[r2SCAN meta-GGA] Mn2FeGeN in P4/mmm, No. 123: field gradient Vzz (Mn) = -7.27 ×10²¹ V/m², field gradient's asymmetry (Mn) = 0.45, quadrupole coupling size (Mn) = 58.0 MHz, highest NQR line (Mn) = 16.8 MHz, field gradient Vzz (Fe) = 5.86 ×10²¹ V/m², field gradient's asymmetry (Fe) = 0.50
[r2SCAN meta-GGA] Cu2O in P2_1/m, No. 11: field gradient Vzz (O) = -8.33 ×10²¹ V/m², field gradient's asymmetry (O) = 0.08, quadrupole coupling size (O) = 5.16 MHz, highest NQR line (O) = 1.55 MHz
[r²SCAN+rVV10] C16H30Al2N2O2 in P-1, No. 2: field gradient Vzz (N) = 5.33 ×10²¹ V/m², field gradient's asymmetry (N) = 0.39, quadrupole coupling size (N) = 2.63 MHz, highest NQR line (N) = 2.23 MHz, field gradient Vzz (Al) = 5.22 ×10²¹ V/m², field gradient's asymmetry (Al) = 0.83
[r²SCAN+rVV10] Rb2LiNbS4 in Fddd, No. 70: field gradient Vzz (Rb) = 3.65 ×10²¹ V/m², field gradient's asymmetry (Rb) = 0.70, quadrupole coupling size (Rb) = 11.8 MHz, highest NQR line (Rb) = 6.35 MHz, field gradient Vzz (Li) = -0.032 ×10²¹ V/m², field gradient's asymmetry (Li) = 0.96
[r2SCAN meta-GGA] Mn2N in C2/m: field gradient Vzz (Mn) = 1.64 ×10²¹ V/m², field gradient's asymmetry (Mn) = 0.97, quadrupole coupling size (Mn) = 13.1 MHz, highest NQR line (Mn) = 3.48 MHz, field gradient Vzz (N) = 0.83 ×10²¹ V/m², field gradient's asymmetry (N) = 0.67
[r²SCAN+U] FeGeIrO6 in P-31c, No. 163: field gradient Vzz (O) = -8.55 ×10²¹ V/m², field gradient's asymmetry (O) = 0.27, quadrupole coupling size (O) = 5.29 MHz, highest NQR line (O) = 1.57 MHz
[r²SCAN+U] Na2SrV3O9 in P2_1/c, No. 14: field gradient Vzz (Sr) = -3.84 ×10²¹ V/m², field gradient's asymmetry (Sr) = 0.68, quadrupole coupling size (Sr) = 28.3 MHz, highest NQR line (Sr) = 4.54 MHz
[r2SCAN meta-GGA] AlB2-type TiB2 in P6/mmm: field gradient Vzz (Ti) = 2.01 ×10²¹ V/m², field gradient's asymmetry (Ti) = 0.00, quadrupole coupling size (Ti) = 12.0 MHz, highest NQR line (Ti) = 2.57 MHz, field gradient Vzz (B) = 0.29 ×10²¹ V/m², field gradient's asymmetry (B) = 0.00; vs measured: quadrupole coupling = 12.34 MHz (for Ti, for ⁴⁹Ti, at room temperature, by nuclear magnetic resonance)